First-principles data

AM05 run on bcc Fe, (111)-oriented surface, 4.0 Å film finished: magnetic moment = 2.63 μB per atom
AM05 run on LaMnSi (space group P4/nmm) finished: magnetic moment = 0.58 μB per atom; vs experiment: saturation moment per atom 0.08 μB (PbFCl type)
DFT (PBE) run on Co2CrSi (space group Fm-3m), (110)-oriented surface, 4.0 Å film finished: magnetic moment = 0.62 μB per atom
DFT (PBEsol) run on B2 FeRh, (110)-oriented surface, 8.4 Å film finished: magnetic moment = 2.11 μB per atom
DFT-LDA run on BiVSe4 (space group P2/m), 2D form, 1 layer (remark: doubtful: the cell's symmetry or starting geometry may have kept it from a lower structure) finished: magnetic moment = 0.02 μB per atom
DFT-LDA run on CdI2-type FeBr2 finished: magnetic moment = 1.33 μB per atom; vs experiment: saturation moment per atom 1.416 μB (in a saturating field, 4.2 K, magnetization above the metamagnetic transition at 3.15 T)
r2SCAN meta-GGA run on MnP-type CrP, (001)-oriented surface, 8.9 Å film finished: magnetic moment = 0.98 μB per atom
DFT (PBE) run on Pd5Ni (space group P-3m1), (10-10) surface, 9.6 Å film finished: magnetic moment = 0.41 μB per atom
DFT-LDA run on CrSiTe3 (space group R-3), 2D form, 3 layers finished: magnetic moment = 0.60 μB per atom
DFT (PBE) run on MnP2O6 (space group P-31m) finished: magnetic moment = 0.56 μB per atom
DFT (PBEsol) run on TiCrN2 (space group P4/mmm), (110)-oriented surface, 8.3 Å film finished: magnetic moment = 0.66 μB per atom
vdW-DF2 run on CuCrS2 (space group R3m), (11-20)-oriented surface, 6.9 Å film finished: magnetic moment = 0.75 μB per atom
DFT (PBEsol) run on Fe5NiC2 (space group C2) finished: magnetic moment = 1.08 μB per atom
DFT (PBEsol) run on manganochromite (Cr2MnO4) (remark: not the ground state) finished: magnetic moment = 1.57 μB per atom; vs experiment: saturation moment per atom 0.1714 μB (net low-temperature moment based on neutron diffraction)
DFT (PBEsol) run on rocksalt EuO, (110)-oriented surface, 8.8 Å film finished: magnetic moment = 3.50 μB per atom
DFT (PBEsol) run on NiFe (space group P4/mmm), (110)-oriented surface, 5.1 Å film finished: magnetic moment = 1.75 μB per atom